DFT results

PbMgSSe in Cm by HSE06 hybrid DFT → theoretical smallest direct gap 2.126 eV
As₂SnTeSe₄ in P1, #1 by evGW0@r2SCAN → theoretical smallest direct gap 1.922 eV
SrBr2 in R-3m by rev-vdW-DF2 → theoretical smallest direct gap 4.112 eV
21H-silicon carbide, +2% biaxial strain in the (0001) plane by DD-r2SCANH → theoretical smallest direct gap 4.027 eV; vs measured: unstrained SiC (cubic, F-43m): smallest direct gap = 6.0 eV (300 K)
ScAuV₂O₇ in C2, #5 by mBJ → theoretical smallest direct gap 2.113 eV
Pb₅Se₂S₂Te in Immm, #71, on the lattice of Ba5Se2S2Te by DFT-LDA → theoretical smallest direct gap 0.543 eV
Ag₂ZnSiS₄ in Pc, #7, +1.5% uniaxial strain along [001], other dimensions held by B3PW91 → theoretical smallest direct gap 3.324 eV; vs measured: unstrained Ag2ZnSiS4 (monoclinic, Pc): band gap = 3.28 eV (direct)
K2CdZnF6 in Fm-3m, on the lattice of Rb2CdZnF6 by MN12-SX → theoretical smallest direct gap 5.349 eV
Mg6GeO8 in Fm-3m, +1.6% biaxial strain in the (001) plane, other dimensions held by r2SCAN+rVV10 → theoretical smallest direct gap 4.904 eV
hexagonal strontium nickelate in P6₃/mmc, #194, -1.5% uniaxial strain along [1-100] by HSE06 hybrid DFT → theoretical smallest direct gap 3.314 eV, hole mass (harmonic mean over directions) 3.302 m_e, energy relative to the unstrained cell 1.407 meV/atom, uniaxial stress, positive in tension -2.550 GPa
Cd₂Mg₆S₅Te₃ in P3m1, #156, -0.5% biaxial strain in the (0001) plane by B3LYP → theoretical smallest direct gap 1.714 eV
δ-gallium selenide in P6₃mc, #186 by rVV10 → theoretical smallest direct gap 0.339 eV; vs measured: GaSe (P63mc): band gap = 2.3 eV (film, 3 layers, 77 K, scanning tunnelling spectroscopy)
MgBeZn2S4 in I-42m by HSE06 hybrid DFT → theoretical smallest direct gap 4.197 eV, median energy of the optical transitions 7.875 eV
C₇H₉N in Fdd2, #43, at 2 GPa by DD-r2SCANH → theoretical smallest direct gap 6.878 eV
CdZn₅Se₄Te₂ in P31m, #157, +1.6% biaxial strain in the (0001) plane, other dimensions held by HSE06 hybrid DFT → theoretical smallest direct gap 1.805 eV, energy relative to the unstrained cell 4.638 meV/atom, mean in-plane stress, positive in tension 1.949 GPa
Ag₃ClI₂ in Imm2, #44 by N12-SX → theoretical smallest direct gap 2.248 eV